DFT results

Measurements on ZnAl2S4 (Fd-3m) find a density of 3.29 g/cm³ (spinel, calculated from lattice parameter).
Q: What does r2SCAN give for cubic spinel zinc thioaluminate?
A: The D_calc is 3.27 g cm⁻³, the energy relative to the most stable decomposition products is -27 meV/atom and the cohesive energy Ec is 4.13 eV per atom.

Task: estimate the VASP (PBE, initial state) result for the −1% strained Si surface made up of F-Si-Si-H dimers.
Answer: Si 2p chemical shift for the left atom 0.75 eV and Si 2p core-level shift of the right atom -0.08 eV

Task: estimate the r2SCAN result for ordered Na1.5Li0.5MoO4 (C2/c).
Answer: formation energy -2.2 eV per atom

In the lab, LiPt (P-6m2) shows a volume of 13.62 Å³/atom (diffraction).
Q: What does r2SCAN+rVV10 give for LiPt (Pm-3m)?
A: The V/N is 12 Å^3/atom.